According to r2SCAN meta-GGA, WTiC2 in P-4m2 has a computed electronic band gap of 0.00 eV.
At the PET-OMAD-S (machine-learned potential) level, CaCu2Si2 in I4/mmm shows a c44 of 71.31 GPa, a νH of 0.240, a longitudinal wave velocity of the polycrystalline aggregate of 6.121 km/s, a polycrystalline transverse sound velocity of 3.582 km/s and a ΘD (elastic) of 472.2 K.
According to DFT (PBEsol), zinc blende Si0.5Ge0.5 has a computed minimum vertical band gap of 1.577 eV.
According to DFT (PBE), wurtzite AlN has an average volume per atom of 10.7 Å^3/atom. In experiments on AlN (P63mc), the volume is 10.43 Å³/atom (diffraction).